DFT results

Formula; Symmetry; Case; Method; Remark; Result; experiment
ceria (CeO2); Fm-3m; -; r2SCANh; -; mean atomic volume 13.2 Å³/atom; volume 13.18 Å³/atom (298 K, diffraction)
tetragonal GeNbO4; P-42_1m, #113; superlattice period 2 + 2; PBEsol+DMFT; -; "largest lasting magnetic moment of any d shell in the paramagnetic regime 0.556 Bohr magnetons; maximum short-time (τ = 0) d-shell moment 1.472 Bohr magnetons; quasi-particle mass in units of the bare band mass 2.261"; -
cubic Cr2P; Fm-3m, #225; -; PBEsol+DMFT; -; "largest lasting magnetic moment of any d shell in the paramagnetic regime 1.665 Bohr magnetons; maximum short-time (τ = 0) d-shell moment 2.515 Bohr magnetons; quasi-particle mass in units of the bare band mass 3.563"; -
monoclinic Ca2Mg4S3Se3; P2/c, #13; superlattice period 2 + 2; TASK; doubtful; me* 0.48 m_0; -
HfTiNb4; C2/m; 2 + 2 superlattice; r2SCAN meta-GGA; -; ΔHf 0.06 eV per atom; -
TiWCoCu; Pm; -; DFT (PBEsol); -; mean atomic volume 13.2 Å³/atom; -
monoclinic CdMg2SSe3Zn; Cm, #8; superlattice period 1 + 1; HSE06 hybrid DFT; -; "ρ 4.086 g/cm^3; mean nearest-neighbour (NN) spacing 2.486 angstrom; cell length a 15.21 angstrom; cell length b 4.154 angstrom; c lattice constant 7.210 angstrom; β (conventional cell) 117.9 °"; -
tetragonal Al4CdMgY6; P4/mmm, #123; superlattice period 1 + 1; r2SCAN+SOC; -; near-Fermi-level density of states (DOS, window half-width ≈ 0.4 eV) 0.512 states/eV per atom; -
tetragonal Ge2Nb5Ru; P-4m2, #115; -; r2SCAN+D3(BJ)-ATM; -; mean atomic volume 16.2 Å³/atom; -
orthorhombic GaTa3; Cmcm, #63; -; r2SCAN meta-GGA; -; near-Fermi-level density of states (DOS, window half-width ≈ 0.4 eV) 0.500 states/eV per atom; -
hexagonal AgCsCuRbTe2; P-6m2, #187; superlattice period 2 + 2; PET-MAD-S 1.6 (machine-learned potential); -; "Voigt–Reuss–Hill shear modulus 16.06 GPa; isotropic Young's modulus in the Voigt–Reuss–Hill (VRH) scheme 40.21 GPa; c11 64.43 GPa; c12 27.36 GPa; c13 10.93 GPa; c33 34.28 GPa"; -
monoclinic Co2Fe2Ni3Pd3; Pm, #6; superlattice period 1 + 1; r2SCAN meta-GGA; doubtful: it includes the strain energy of another functional's geometry; ΔHf 0.02 eV per atom; -
TaVIr2; P4/mmm; 3 + 3 superlattice; SOGGA; -; ΔHf -0.52 eV per atom; -
monoclinic BiBr2SbSr4; P2_1/m, #11; superlattice period 2 + 2; PBEsol+D3; -; ΔHf -1.64 eV per atom; -
tetragonal BaCo2Ga4Mg2Sr; P4/mmm, #123; superlattice period 1 + 1; MACE-MPA-0 (machine-learned potential); -; "c44 19.19 GPa; Hill-averaged Poisson ratio 0.241; longitudinal wave speed cL in a polycrystal 4.506 km s⁻¹; polycrystalline transverse sound velocity 2.632 km s⁻¹; θD from the mean sound velocity 310.7 K"; -
monoclinic AgAl; P2_1/m, #11; -; DFT-LDA; -; near-Fermi-level density of states (DOS, window half-width ≈ 0.4 eV) 0.239 states/eV per atom; -